Simulation summary

Calculations on monoclinic Ti₄Pt₃RuSi₈ (Pm) with PET-OMat-S (machine-learned potential) yield a ΔEf of -0.51 eV atom⁻¹.

With MACE-MPA-0 (machine-learned potential), we obtain for monoclinic MgSiO₃ (Cm) a ΔEf of -2.63 eV atom⁻¹. Experimentally, MgSiO3 (enstatite, Pbca) has a formation enthalpy of -1545.6 kJ/mol (298.15 K).

With DFT-PBE, we obtain for hexagonal SnSiO₄ (P6₃mc) (remark: doubtful) a ΔEf of -1.99 eV atom⁻¹.

Calculations on hexagonal PdNiSi (P-62m) with DFT-PBE (remark: doubtful: it includes the strain energy of another functional's geometry) yield a ΔEf of -0.60 eV atom⁻¹.

With DFT-PBE, we obtain for monoclinic ZrNb₅N₆ (C2/m) a ΔEf of -1.14 eV atom⁻¹.

Calculations on orthorhombic PrNiP₄ (Pbam) with DFT-PBE yield a ΔEf of -0.50 eV atom⁻¹.

With DFT-PBEsol, we obtain for tetragonal LaPdSb₂ (P4/nmm) a ΔEf of -0.91 eV atom⁻¹.

Calculations on cubic Pb₂TiSiO₆ (Fm-3m) with DFT-r2SCAN (remark: doubtful: it includes the strain energy of another functional's geometry) yield a ΔEf of -2.39 eV atom⁻¹.

Calculations on orthorhombic AlB₃As₄ (Imm2) with PBE+D3(BJ) yield a ΔEf of 0.56 eV atom⁻¹.

Calculations on rhombohedral InTe (R3m) with PBE+D3(BJ) yield a ΔEf of -0.27 eV atom⁻¹. In the lab, InTe (I4/mcm) shows a formation enthalpy of -71.2 kJ/mol (298.15 K, direct synthesis in a calorimetric bomb).

Calculations on cubic NaRbAu₂ (Fm-3m) with DFT-PBEsol yield a ΔEf of 0.06 eV atom⁻¹.

Calculations on monoclinic SnGe₃Se₂Te₂ (Pm) with rev-vdW-DF2 yield a ΔEf of -0.20 eV atom⁻¹.

Calculations on tetragonal Ba₂BiTaO₆ (P4/mmm) with MACE-MPA-0 (machine-learned potential) yield a ΔEf of -2.56 eV atom⁻¹.

With DFT-PBE, we obtain for hexagonal Fe₃AuC₂ (P6/mmm) a ΔEf of 0.33 eV atom⁻¹.

With DFT-r2SCAN, we obtain for monoclinic WMoSi₄ (P2) (remark: doubtful: it includes the strain energy of another functional's geometry) a ΔEf of -0.33 eV atom⁻¹.

With DFT-PBEsol, we obtain for hexagonal Ba₂Ag₂CS (P-6m2) a ΔEf of -0.11 eV atom⁻¹.

With DFT-PBEsol, we obtain for trigonal InAsO₄ (P3₁21) a ΔEf of -1.32 eV atom⁻¹. Measurements on InAsO4 (phase not stated) find a formation enthalpy of -233.8 kcal/mol (298 K).

With r²SCAN+D3(BJ), we obtain for hexagonal WReS₂Te₂ (P-6m2) (remark: doubtful: it includes the strain energy of another functional's geometry) a ΔEf of -0.21 eV atom⁻¹.

Calculations on cubic Cu₇Ni (Fm-3m) with DFT-PBE (remark: doubtful: it includes the strain energy of another functional's geometry) yield a ΔEf of 0.02 eV atom⁻¹.

With WC, we obtain for tetragonal Cd₄TeSe₂S (P-42m) (remark: doubtful: it includes the strain energy of another functional's geometry) a ΔEf of -0.50 eV atom⁻¹.

With MACE-MPA-0 (machine-learned potential), we obtain for orthorhombic MgZn₆O₇ (Imm2) a ΔEf of -1.74 eV atom⁻¹.

With DFT-PBE, we obtain for In2GaP2As (Imm2) a ΔEf of -0.26 eV atom⁻¹.

With PET-OMAD-S (machine-learned potential), we obtain for Bi2InN3 (I4/mmm) a ΔEf of 0.50 eV atom⁻¹.

With PET-OMAD-S (machine-learned potential), we obtain for orthorhombic ScB₃N₄ (Imm2) (remark: doubtful: it includes the strain energy of another functional's geometry) a ΔEf of -0.53 eV atom⁻¹.